Mn2PtNi5 (Cmmm, orthorhombic)
functional: PBE
near-Fermi-level density of states (DOS, window half-width ≈ 0.2 eV): 0.976 states/eV per atom
spin polarization near EF: 11.16 %
max. atomic spin moment ms: 3.148 μ_B

Zr3V2CN4 (R-3m, rhombohedral), lattice parameters set to Ti3V2CN4 values
functional: PBE
near-Fermi-level density of states (DOS, window half-width ≈ 0.2 eV): 0.358 states/eV per atom

AgCuAl (P3m1, trigonal), uniaxial strain ∥ [0001]: -2.4%
functional: PBEsol
near-Fermi-level density of states (DOS, window half-width ≈ 0.2 eV): 0.306 states/eV per atom
mean Fermi velocity ⟨vF⟩: 9.050 10⁵ m/s
uniaxial stress (tension positive): -3.926 GPa

Ge2Si (I4/mmm, tetragonal)
functional: r²SCAN
remark: doubtful: it relaxed to a cell whose proportions differ from the given one's by over 8%
near-Fermi-level density of states (DOS, window half-width ≈ 0.2 eV): 0.432 states/eV per atom
mean Fermi velocity ⟨vF⟩: 10.79 10⁵ m/s
relative energy E_rel (reference: Pmn21 structure): 611.2 meV atom⁻¹

GaAl2 (P-3m1, trigonal)
functional: PBEsol
near-Fermi-level density of states (DOS, window half-width ≈ 0.2 eV): 0.371 states/eV per atom
mean Fermi velocity ⟨vF⟩: 13.70 10⁵ m/s

ordered Ta0.5Nb0.5W2 (F-43m, cubic)
functional: LDA (VWN)
near-Fermi-level density of states (DOS, window half-width ≈ 0.2 eV): 1.066 states/eV per atom

Nb2CAs MAX phase (P63/mmc, hexagonal), under biaxial strain of -2.4% in the (0001) plane
functional: LDA+SOC
near-Fermi-level density of states (DOS, window half-width ≈ 0.2 eV): 0.388 states/eV per atom

hcp Ni, +3% biaxial strain parallel to (0001), zero out-of-plane strain
functional: revPBE
near-Fermi-level density of states (DOS, window half-width ≈ 0.2 eV): 2.240 states/eV per atom
spin polarization near EF: -84.39 %
max. atomic spin moment ms: 0.666 μ_B
elastic strain energy: 22.04 meV atom⁻¹
average in-plane stress (σxx + σyy)/2 (tensile > 0): 11.57 GPa
experiment: unstrained Ni (Fm-3m): ordered moment = 0.6 μB (for Ni, reduced to saturation at 0 K)